## monoclinic Mg₂PbTe₄Zn (Pm, no. 6), ε_[100] = +1%, uniaxial
DFT (PBEsol) results
cell volume per atom: 33.0 Å^3/atom

## monoclinic CrRh₆Ru₂ (C2/m, no. 12), under biaxial strain of +1.2% in the (001) plane
DFT (PBEsol) results
cell volume per atom: 13.5 Å^3/atom

## tetragonal Ba₂CaCu₂O₈Tl₂ (I4/mmm, no. 139), at 8 gigapascals
SG4 results
cell volume per atom: 13.5 Å^3/atom
experiment: Ba2CaCu2O8Tl2 (I4/mmm) at ambient pressure: volume = 14.52 Å³/atom (diffraction)

## tetragonal Al₄RhScSn (P4/mmm, no. 123)
HSE06 hybrid DFT results
cell volume per atom: 17.8 Å^3/atom

## orthorhombic Cd₃O₄Zn (Cmmm, no. 65)
r2SCAN meta-GGA results
cell volume per atom: 12.4 Å^3/atom

## orthorhombic AuPt₃ (Cmmm, no. 65)
DFT (PBEsol) results
cell volume per atom: 15.5 Å^3/atom

## trigonal AlAsGa₃Sb₃ (P3m1, no. 156)
DFT (PBEsol) results
cell volume per atom: 27.3 Å^3/atom

## orthorhombic NiO₄Zn₂ (Imma, no. 74)
SevenNet-0 (machine-learned potential) results
cell volume per atom: 10.6 Å^3/atom

## triclinic Cu₂GeSeTe₃Zn (P1, no. 1), P1 ordering, 42% unlike pairs
r2SCAN meta-GGA results
cell volume per atom: 25.8 Å^3/atom

## rhombohedral Ag₄LaLi₃ (R-3m, no. 166)
PET-OMAD-S (machine-learned potential) results
cell volume per atom: 19.1 Å^3/atom

## monoclinic C₆H₄Br₂O₂Se (Pc, no. 7), at 1 gigapascals
r²SCAN+D3(BJ)-ATM results
cell volume per atom: 13.0 Å^3/atom
experiment: C6H4Br2O2Se (Pc) at ambient pressure: volume = 13.96 Å³/atom (120 K, diffraction)

## monoclinic Ge₂NiPt (P2₁/m, no. 11)
HSE06 hybrid DFT results
cell volume per atom: 14.4 Å^3/atom

## orthorhombic HgLi₂S₂SnTe₂ (Fmm2, no. 42)
PBEsol+D3(BJ) results
cell volume per atom: 25.4 Å^3/atom

## rhombohedral Au₃Cu₂ (R-3m, no. 166)
r2SCAN meta-GGA results
cell volume per atom: 15.5 Å^3/atom

## trigonal AlGa₇S₃Se₅ (P3m1, no. 156)
rev-vdW-DF2 results
cell volume per atom: 23.8 Å^3/atom

## tetragonal MnTe₈Ti (P422, no. 89)
DFT (PBEsol) results
cell volume per atom: 27.7 Å^3/atom

## Al3Ga4P6As (R3m)
MACE-MPA-0 (machine-learned potential) results
cell volume per atom: 21.2 Å^3/atom

## orthorhombic Co₂LaP (Cmmm, no. 65), magnetic moments reversed on every other (100) plane
DFT (PBEsol) results
cell volume per atom: 15.5 Å^3/atom

## tetragonal Mo₅Ti₃ (P4/mmm, no. 123), under biaxial strain of -1.2% in the (110) plane
HSE03 results
cell volume per atom: 15.4 Å^3/atom

## CdZn4Se4Te (R3m)
HSE06 hybrid DFT results
cell volume per atom: 25.3 Å^3/atom

## monoclinic CaCuO₂ (P2₁/m, no. 11), at 4 gigapascals
DFT (PBEsol) results
cell volume per atom: 11.7 Å^3/atom

## cubic AgCu₇ (Fm-3m, no. 225)
DFT-LDA results
cell volume per atom: 11.6 Å^3/atom

## orthorhombic Au₅Co (Cmmm, no. 65), ferromagnetic
DFT (PBEsol) results
cell volume per atom: 16.1 Å^3/atom

## trigonal BaIrO₆Pt (P312, no. 149), under biaxial strain of +1% in the (0001) plane
HSE06 hybrid DFT results
cell volume per atom: 15.4 Å^3/atom